Calculated properties

crystal, space group, case, method, remark, result, expt.
ilmenite CdSnO3, -, keeping the CaSnO3 lattice, RPBE, -, mean electron effective mass 0.17 m_e, -
KMgF3, Pm-3m, on the lattice of KMnF3, SevenNet-0 (machine-learned potential), -, longitudinal speed of sound in a polycrystal 5.213 km/s; transverse speed of sound in a polycrystal 3.236 km/s; elastic Debye temperature 426.0 K, "unstrained KMgF3 (cubic perovskite, Pm-3m): longitudinal speed of sound 6.669 km/s (293 K, Hill average of single-crystal elastic constants, ultrasonic pulse); unstrained KMgF3 (perovskite structure, Pm-3m): transverse speed of sound 3.87 km/s (polycrystal); unstrained KMgF3 (perovskite, Pm-3m): Debye temperature 557 K (single crystal, 298 K, from elastic constants, from Hill average velocities, ultrasonic pulse)"
CdSiCl6, -, sheet, HSE06+D3(BJ), -, calculated smallest direct gap 5.231 eV, -
TiSiO4, "C2, monoclinic", -, PBEsol0, -, calculated band gap 6.18 eV, -
ordered ReSe1.5Te0.5, "P3m1, trigonal", keeping the W2Se3Te lattice, PBE+D3(BJ), -, mean distance to the nearest neighbour 2.552 Å; mean distance from the Re site to its 6 nearest neighbours 2.575 Å, -
scandium gallium aluminum nitride Sc2Ga3AlN6, "P2/m, monoclinic", -, DFT-PBE, -, mean distance from the Ga site to its 6 nearest neighbours 2.170 Å, -
intermetallic ZrBi, "P6_3/mmc, hexagonal", -, DFT-PBEsol, -, density 9.605 g/cm³; mean distance to the nearest neighbour 2.935 Å; lattice constant a 4.179 Å; lattice constant c 13.73 Å; mean distance from the Bi site to its 6 nearest neighbours 2.962 Å, -
Cu2FeGeS4, I-42m, -, DFT-PBE, not the ground state, net magnetic moment 0.49 μB/atom, -
ordered Si0.5Ge0.5, "Pmma, orthorhombic", under 6 GPa pressure, DFT-HSE06, -, calculated band gap 0.80 eV, "Si0.5Ge0.5 (alloy, amorphous): optical gap 1.43 eV (film, hydrogenated a-Si,Ge:H, about 50 at.% Ge, magnetron sputtered, Tauc plot)"
titanium tin nitride Ti5SnN6, "C2/m, monoclinic", "biaxial ε∥ = +3%, (001) plane", PET-MAD-S 1.6 (machine-learned potential), -, "energy relative to the unstrained cell 27.29 meV/atom; mean in-plane stress, positive in tension 13.89 GPa", -
rock-salt EuS, Fm-3m, -, DFT-PBE, -, volume 24.8 Å³/atom, volume 26.58 Å³/atom (diffraction)
rhombohedral InSe, -, "biaxial ε∥ = +0.5%, (0001) plane", PBE+D3(BJ), -, "energy relative to the unstrained cell 0.332 meV/atom; mean in-plane stress, positive in tension 0.373 GPa", -